Calculated properties

DFT (PBEsol) predicts that ScAlP2 (P3m1, trigonal) has a volume per atom of 22.9 A^3/atom.
DFT (PBE) predicts that vanadium diphosphide (P6/mmm, hexagonal) has a volume per atom of 13.2 A^3/atom.
Experimentally, Ge (Fd-3m) has a volume of 22.64 Å³/atom (298 K, diffraction). r2SCAN meta-GGA gives lonsdaleite germanium a volume per atom of 22.8 A^3/atom.
DFT (PBE) predicts that ordered Mg0.25Zn0.75Se (Cm, monoclinic) has a volume per atom of 24.4 A^3/atom.
Experimentally, Ta2Co (I4/mcm) has a volume of 15.49 Å³/atom (diffraction). DFT (PBE) predicts that Ta2Co (I4/mcm, tetragonal) has a volume per atom of 15.5 A^3/atom.
GFN1-xTB (tight binding) predicts that cubic aluminum phosphide has a volume per atom of 21.5 A^3/atom.
Experiment gives unstrained ScAuGe (P63mc) a volume of 18.34 Å³/atom (diffraction). PET-OMAD-S (machine-learned potential) predicts that ScAuGe (P63mc) (-0.5% biaxial strain in the (0001) plane) has a volume per atom of 18.0 A^3/atom.
DFT (PBEsol) gives rhodium aluminide (R-3m, rhombohedral) a volume per atom of 13.1 A^3/atom.